Computed values

Formula  Space group  Case  measured  Functional  Remark  Average volume per atom [A^3/atom]
CrO₂Pd  C2/m, #12  biaxially strained by -1.5% in the (010) plane  -  MACE-MPA-0 (machine-learned potential)  -  11.8
VWS2Se2  P3m1  -  -  LDA  doubtful  17.7
Sn5Ge11  Pm  -0.8% biaxial strain in the (001) plane  -  PET-OMat-S (machine-learned potential)  -  27.5
As₃B₂In₅P₄  R3m, #160  -  -  PET-OMat-S (machine-learned potential)  -  23.4
hcp K  -  -  K (Im-3m): volume 75.62 Å³/atom (diffraction)  PBE  -  63.4
ferroelectric LiNbO₃  R3c, #161  starting from the R3c structure  volume 10.62 Å³/atom (293 K, diffraction)  r2SCAN  -  10.6
Co₄Fe₂MnNi₅  Pmmm, #47  +1.2% uniaxial deformation along [001]  -  MACE-MPA-0 (machine-learned potential)  -  11.3
Au₂Eu₃Ni₆  Im-3m, #229  -  -  PBE+U  -  17.8
CuInO₂  P4mm, #99  -  CuInO2 (R-3m): volume 13.60 Å³/atom (diffraction)  PBEsol+U  -  11.5
hexagonal InNi₂  -  -  volume 13.56 Å³/atom (diffraction)  revPBE  -  14.4
ordered Hg₀.₅Mg₀.₅Se  P3m1, #156  P3m1-ordered, unlike-pair fraction 25%  -  SevenNet-l3i5 (machine-learned potential)  -  29.0
MoSSe  P-3m1, #164  -  -  GFN1-xTB (tight binding)  doubtful: it relaxed to a cell whose proportions differ from the given one's by over 8%  19.1
CdSn3S4  R-3m  -  -  r2SCAN  -  23.4
ordered Zr₀.₂₅Hf₀.₇₅O₂  C222, #21  -  -  PBEsol  -  13.9
BiTe₂Tl  R-3m, #166  -  -  PBEsol  -  33.8
CoGaO₃  Cmcm, #63  -  -  PBE+U  -  10.5